Calculated properties

When YTh2CN2(01-12) surface in P-3m1, No. 164 is calculated with the study of adsorption in HSE06 (starting from r²SCAN's structures), the HSE06 adsorption energy of H is -0.58 eV, the HSE06 adsorption energy of N is -1.62 eV and the HSE06 adsorption energy difference ΔE_H* − ΔE_N* is 1.04 eV. We ran r2SCAN on Zr8N5 in P-4m2 and found that its atomic volume is 15.0 A^3/atom. When the (111) facet of Ti-Co-Sn compound TiCoSn in F-43m, No. 216 is calculated with r2SCAN, the E_surf is 1.60 J/m^2. We ran HSEsol on sulvanite-type copper tantalum sulfide and found that its calculated band gap is 2.92 eV. Experiment gives it a band gap of 2.75 eV (sulvanite). When Sc3Ge6SbTe12 in P-1, No. 2 is calculated with DD-RSH-CAM with spin-orbit coupling, the calculated band gap is 0.74 eV. When Mg22SnTe24 (magnesium tin telluride) in Amm2, No. 38 is calculated with r2SCAN, the magnetic moment per atom is 0.00 μB/atom. When the (10-11) facet of Fe-Co compound Fe4Co3 in R-3m, No. 166 is calculated with r2SCAN, the E_surf is 2.76 J/m^2. We ran r²SCAN+rVV10 on As2S7 in Imm2, No. 44 and found that its heat of formation is -0.04 eV per atom. When Nb2MoCN2 in Amm2, No. 38 is calculated with PBEsol, the B_0 is 348 GPa. When a neutral O vacancy (V_O) in Pb2Y2O7 (lead yttrium oxide) in Fd-3m, No. 227 (oxygen chemical potential at its upper limit) is calculated with HSE06, the E_form is 1.79 eV. When silver niobium oxide(001) surface in P21/c, No. 14 (against: water) is calculated with HSE06, as a correction to r²SCAN (remark: about 1.1 eV more on a face of like energy), the ionization energy I from DFT-HSE06 is 7.44 eV and the HSE06 electron affinity is 4.47 eV. We ran r2SCAN on L21 Pd2MnAl and found that its heat of formation is -0.72 eV per atom. When the (210) facet of Sn5O6 (tin oxide) in P21/c, No. 14 is calculated with r2SCAN, the E_surf is 0.45 J/m^2. We ran the study of a defect (r²SCAN, against HSE06's band edges) on a P-for-S substitution (P_S) in LiAgSiS3 in Cc, No. 9 and found that its defect formation energy at mid-gap under the most favorable growth conditions is 0.68 eV. When Be2TeSe(100) surface in Pmc21, No. 26 is calculated with r²SCAN+rVV10, the E_surf is 0.53 J/m^2. We ran r2SCAN on actinium(III) oxide in P-3m1, No. 164 and found that its heat of formation is -3.61 eV per atom. When W3TeS5 in Pnma, No. 62 is calculated with r2SCAN, the mass density is 7.41 g/cm^3, the ΔE vs. competing phases is 21 meV per atom and the E_coh is 5.29 eV per atom. When LiNbO3-type lithium metatantalate is calculated with r²SCAN+rVV10, the magnetic moment per atom is 0.00 μB/atom. We ran r²SCAN+rVV10 on ramsdellite manganese(IV) oxide(001) surface in Pnma, No. 62 and found that its CBM depth below vacuum (semi-local functional) is 6.31 eV and its ionisation energy I at the semilocal level is 7.73 eV. Experiment gives MnO2 (β, P42/mnm) an electron affinity of 5.29 eV (pyrolytic, n-type, high vacuum after heat treatment). When BiSb2AsO6 in P-1, No. 2 is calculated with r2SCAN, the B_0 is 19 GPa. We ran r²SCAN+rVV10 on hcp indium metal in P63/mmc, No. 194 and found that its calculated band gap is 0.00 eV. Experimentally, In (I4/mmm) has a band gap of 0 eV (a metal, no gap). When calcium hafnium oxide in Im-3, No. 204 is calculated with r2SCAN, the magnetic moment per atom is 0.00 μB/atom. We ran r2SCAN on TiNb8C6As4 in P2/m and found that its magnetic moment per atom is 0.00 μB/atom. When cadmium selenogallate in R3, No. 146 is calculated with r²SCAN+rVV10, the B_0 is 33 GPa. As measured, CdGa2Se4 (I-4) has a bulk modulus of 41.5 GPa (experimental value quoted from Grzechnik et al.).